[SevenNet-0 (machine-learned potential)] CuCa₂ (space group I4/mmm): heat of formation = -0.06 eV/atom
[r2SCAN+D3(BJ)] Y2CBr2 (space group R-3m) (remark: without LO-TO splitting): highest Γ-point phonon frequency = 516 cm-1
[GGA-PBEsol] C11b AlCr₂, under biaxial strain of -0.8% in the (110) plane: DOS within ~0.2 eV of EF = 0.849 states/eV per atom, average Fermi velocity = 2.730 10⁵ m/s, strain energy Es = 1.984 meV atom⁻¹, mean in-plane stress σ∥ (positive = tensile) = -3.295 GPa
[GFN1-xTB (tight binding)] BAs (boron monoarsenide) (space group R3̄m): computed lowest direct bandgap = 2.753 eV [observed: BAs (F-43m): smallest direct gap 4.12 eV (298 K, ellipsometry)]
[HSE06 hybrid DFT] L21 GaCo₂Hf, uniaxially strained by -3% along [111]: magnetization M = 0.70 μB per atom [observed: unstrained GaCo2Hf (Fm-3m): saturation moment per atom 0.15 μB]
[HSEsol] AgCu₃Cl₄ (space group I4̄2m), under biaxial strain of +1.6% in the (001) plane: computed lowest direct bandgap = 2.078 eV, strain energy Es = 0.821 meV atom⁻¹, mean in-plane stress σ∥ (positive = tensile) = 0.399 GPa
[PET-OMat-S (machine-learned potential)] Lu3S2 (space group R-3m): lowest ω_opt(Γ) (< 0 if imaginary) = 73.52 cm-1
[r2SCAN meta-GGA] GaPd₂Zr (space group P6₃/mmc): mass density = 9.102 g/cm³, mean NN distance = 2.651 angstrom, lattice parameter a = 4.294 angstrom, c lattice constant = 8.541 angstrom, mean distance between the zirconium site and the 8 closest atoms = 2.853 angstrom
[r2SCAN meta-GGA] Ba3CaFe2O9 (space group P-3m1): computed lowest direct bandgap = 1.298 eV
[HSE06 hybrid DFT] V₂O₅ (divanadium pentoxide) (space group Cc): volume per atom = 17.7 A^3/atom [observed: V2O5 (Pmmn): volume 12.91 Å³/atom (diffraction)]
[HSE06 hybrid DFT] Mo₄Ta (space group I4/m) (remark: without LO-TO splitting): highest Γ-point phonon frequency = 273 cm-1
[HSE06 hybrid DFT] InTlF₂ (space group Imma) (remark: doubtful: it includes the strain energy of another functional's geometry): enthalpy of mixing ΔH_mix from the P4/nmm end members TlF and InF = -3.854 meV atom⁻¹
[r2SCAN0] GdKTe₂ (space group R3̄m), uniaxially strained by +1.6% along [0001]: maximum atom-resolved spin moment = 6.856 Bohr magnetons
[DFT-LDA] IrTa₃ (space group Pm3̄n): heat of formation = -0.47 eV/atom
[r2SCAN meta-GGA] SrGe₂Br₃Cl₃ (space group Cm) (remark: doubtful: it includes the strain energy of another functional's geometry): enthalpy of mixing ΔH_mix from the C2/m end members SrGe₂Br₆ and SrGe₂Cl₆ = 1.449 meV atom⁻¹
[GGA-PBEsol] In₃PAsSb (space group Cm): elastic Debye temperature θD = 230.1 K